{"compound": "BaSnF4", "space_group": "R-3m", "method": "DFT-PBEsol", "crystallographic density D_x [g/cm^3]": 5.163, "mean nearest-neighbour (NN) spacing [Å]": 2.527, "unit-cell edge length a [Å]": 4.253, "lattice parameter c [Å]": 20.45, "mean distance d_avg of the 8 nearest atoms from the Ba site [Å]": 2.640, "lab value": "BaSnF4 (tetragonal, P4/nmm): density 5.15 g/cm³ (X-ray density)"}
{"compound": "monoclinic SiGe", "space_group": "Pm", "method": "DFT-PBEsol", "crystallographic density D_x [g/cm^3]": 3.933, "mean nearest-neighbour (NN) spacing [Å]": 2.387, "unit-cell edge length a [Å]": 6.784, "unit-cell parameter b [Å]": 3.920, "lattice parameter c [Å]": 9.593, "cell angle beta (conventional cell) [°]": 90.03}
{"compound": "face-centered cubic nickel", "method": "DFT-PBEsol", "remark": "doubtful", "crystallographic density D_x [g/cm^3]": 9.373, "lab value": "density 8.91 g/cm³ (fcc, 298 K)"}
{"compound": "Ta4AlC3 MAX phase", "method": "DFT-PBE", "crystallographic density D_x [g/cm^3]": 12.64, "mean nearest-neighbour (NN) spacing [Å]": 2.282, "unit-cell edge length a [Å]": 3.137, "lattice parameter c [Å]": 24.26, "average distance from the Ta site to its first coordination shell [Å]": 2.213, "lab value": "density 13.2 g/cm³ (β, 413 MAX phase), a = 3.11, c = 24.1 Å (α, 413 MAX phase)"}
{"compound": "monoclinic Al3BiAs2O12", "space_group": "C2", "method": "DFT-PBE", "crystallographic density D_x [g/cm^3]": 3.809, "mean nearest-neighbour (NN) spacing [Å]": 1.748, "unit-cell edge length a [Å]": 9.105, "unit-cell parameter b [Å]": 5.130, "lattice parameter c [Å]": 11.79, "cell angle beta (conventional cell) [°]": 90.22}
{"compound": "orthorhombic Al4AsPSb2", "space_group": "Pmm2", "system": "Pm ordering, 62% unlike pairs", "method": "DFT-PBE", "crystallographic density D_x [g/cm^3]": 3.656, "mean nearest-neighbour (NN) spacing [Å]": 2.510}
{"compound": "monoclinic vanadium diphosphide", "space_group": "C2/m", "method": "DFT-PBEsol", "crystallographic density D_x [g/cm^3]": 4.679, "mean nearest-neighbour (NN) spacing [Å]": 2.361, "unit-cell edge length a [Å]": 8.401, "unit-cell parameter b [Å]": 3.072, "lattice parameter c [Å]": 7.113, "cell angle beta (conventional cell) [°]": 119.2, "lab value": "density 4.557 g/cm³ (X-ray), a = 8.463, b = 3.105, c = 7.169 Å (Rietveld refinement of powder XRD, on the paper's own axes)"}
{"compound": "rhombohedral YInN2", "space_group": "R-3m", "method": "DFT-PBEsol", "crystallographic density D_x [g/cm^3]": 7.192, "mean nearest-neighbour (NN) spacing [Å]": 2.374, "unit-cell edge length a [Å]": 3.407, "lattice parameter c [Å]": 15.96, "mean distance d_avg of the 6 nearest atoms from the Y site [Å]": 2.377}
{"compound": "Sn5GePb4", "space_group": "Imm2", "method": "DFT (LDA)", "crystallographic density D_x [g/cm^3]": 7.185, "mean nearest-neighbour (NN) spacing [Å]": 2.785, "unit-cell edge length a [Å]": 4.608, "unit-cell parameter b [Å]": 23.02, "lattice parameter c [Å]": 6.514, "mean distance d_avg of the 4 nearest atoms from the Pb site [Å]": 2.841}
{"compound": "rhombohedral Eu2SrP2O8", "space_group": "R-3m", "method": "DFT-PBEsol", "crystallographic density D_x [g/cm^3]": 5.952, "mean nearest-neighbour (NN) spacing [Å]": 1.761, "unit-cell edge length a [Å]": 5.353, "lattice parameter c [Å]": 19.61, "mean distance d_avg of the 10 nearest atoms from the Eu site [Å]": 2.667}
{"compound": "hexagonal Zr2TaC", "space_group": "P6_3/mmc", "method": "DFT-PBEsol", "crystallographic density D_x [g/cm^3]": 9.262, "mean nearest-neighbour (NN) spacing [Å]": 2.478, "unit-cell edge length a [Å]": 3.181, "lattice parameter c [Å]": 15.36, "mean distance d_avg of the 12 nearest atoms from the Ta site [Å]": 3.146}
{"compound": "tetragonal Sr2BiTaO6", "space_group": "P4/mmm", "method": "DFT (r2SCAN)", "crystallographic density D_x [g/cm^3]": 7.183, "mean nearest-neighbour (NN) spacing [Å]": 2.231, "unit-cell edge length a [Å]": 4.242, "lattice parameter c [Å]": 8.494, "mean distance d_avg of the 6 nearest atoms from the Bi site [Å]": 2.190}
{"compound": "cubic CuSrH3", "space_group": "Pm-3m", "method": "DFT-PBEsol", "crystallographic density D_x [g/cm^3]": 5.010, "mean nearest-neighbour (NN) spacing [Å]": 2.009, "unit-cell edge length a [Å]": 3.711, "mean distance d_avg of the 12 nearest atoms from the Sr site [Å]": 2.624}
{"compound": "FePd2PtNi4", "space_group": "P4mm", "method": "DFT-PBE", "crystallographic density D_x [g/cm^3]": 11.29, "mean nearest-neighbour (NN) spacing [Å]": 2.542, "unit-cell edge length a [Å]": 3.749, "lattice parameter c [Å]": 7.310, "mean distance d_avg of the 12 nearest atoms from the Pd site [Å]": 2.690}
{"compound": "TaC", "space_group": "P63mc", "method": "DFT-PBE", "crystallographic density D_x [g/cm^3]": 11.36, "mean nearest-neighbour (NN) spacing [Å]": 2.086, "unit-cell edge length a [Å]": 3.429, "lattice parameter c [Å]": 22.16, "mean distance d_avg of the 4 nearest atoms from the Ta site [Å]": 2.092, "lab value": "TaC (NaCl type, Fm-3m): density 14.53 g/cm³ (theoretical (from lattice))"}
{"compound": "cubic K2TaNbO6", "space_group": "Fm-3m", "method": "DFT (r2SCAN)", "crystallographic density D_x [g/cm^3]": 5.842, "mean nearest-neighbour (NN) spacing [Å]": 2.161, "unit-cell edge length a [Å]": 7.987, "mean distance d_avg of the 3 nearest atoms from the K site [Å]": 2.824}